Calculations on a Cu$_\text{Hg}$ center in Cd$_{2}$Hg$_{2}$SeTe$_{3}$ [Pmm2] (1/8 substitution) with HSE yield a computed width of the largest electronic gap close to E$_{F}$ of 0.584 eV and a computed E$_{gap}$ (HOMO-LUMO) of 0.000 eV. Calculations on a Bi$_\text{Sn}$ center in Mg$_{2}$SnSiP$_{4}$ [I$\bar{4}$] (1/8 substitution) with MGGAC yield a computed width of the largest electronic gap close to E$_{F}$ of 1.071 eV and a computed E$_{gap}$ (HOMO-LUMO) of 0.353 eV. Calculations on a Ga$_\text{Al}$ center in zinc aluminum selenide [I4$_{1}$/amd] (1/8 substitution) with r²SCAN yield a computed width of the largest electronic gap close to E$_{F}$ of 1.464 eV and a computed E$_{gap}$ (HOMO-LUMO) of 1.464 eV. Experimentally, ZnAl2Se4 (I-4) has a band gap of 3.52 eV (at 13 K, by optical spectroscopy, on a single crystal). With r2SCAN+rVV10, we obtain for a neutral Si$_\text{Zn}$ center in zinc silicon nitride [R3m] (28-atom simulation cell) a computed width of the largest electronic gap close to E$_{F}$ of 1.669 eV and a computed E$_{gap}$ (HOMO-LUMO) of 1.669 eV. Calculations on trirutile Ta$_{2}$VO$_{6}$ with HSE (remark: not the ground state) yield a computed width of the largest electronic gap close to E$_{F}$ of 1.279 eV, a computed E$_{gap}$ (HOMO-LUMO) of 1.279 eV and a maximum atom-resolved spin moment of 2.550 μB. Calculations on a Te$_\text{Se}$ center (site 3 of 3) in Ge$_{2}$SSe$_{3}$ [Cm] (16.7% Te doping) with mBJ yield a computed width of the largest electronic gap close to E$_{F}$ of 1.530 eV and a computed E$_{gap}$ (HOMO-LUMO) of 1.530 eV. With HSE, we obtain for a Bi$_\text{Te}$ center (site 3 of 3) in BaAg$_{2}$SiSTe$_{3}$ [P1] (8.33% Bi doping) (remark: doubtful) a computed width of the largest electronic gap close to E$_{F}$ of 0.497 eV. With HISS, we obtain for a Br$_\text{S}$ center in MgAg$_{2}$TiS$_{4}$ [I$\bar{4}$] (1/16 substitution) a computed width of the largest electronic gap close to E$_{F}$ of 2.473 eV, a computed E$_{gap}$ (HOMO-LUMO) of 2.473 eV, a total spin magnetic moment of the cell of 1 μB and a maximum atom-resolved spin moment of 0.855 μB. Calculations on CdZn$_{3}$S$_{2}$Te$_{2}$ [Pm] with revM06 yield a computed width of the largest electronic gap close to E$_{F}$ of 2.616 eV and a computed E$_{gap}$ (HOMO-LUMO) of 2.616 eV. With PBE0, we obtain for BaHfV$_{2}$O$_{8}$ [P$\bar{3}$m1] a computed width of the largest electronic gap close to E$_{F}$ of 5.500 eV and a computed E$_{gap}$ (HOMO-LUMO) of 5.500 eV. Calculations on Be substituting for Cd in wurtzite CdSe [P63mc] (25% Be) with GLLB-SC yield a computed width of the largest electronic gap close to E$_{F}$ of 1.825 eV and a computed E$_{gap}$ (HOMO-LUMO) of 1.825 eV. In experiments on undoped CdSe (hexagonal, P63mc), the band gap is 1.75 eV. Calculations on a neutral Cu-on-Na antisite in RbNaCuP [P21/m] (32-atom cell) with HSE yield a computed width of the largest electronic gap close to E$_{F}$ of 1.424 eV and a computed E$_{gap}$ (HOMO-LUMO) of 1.424 eV.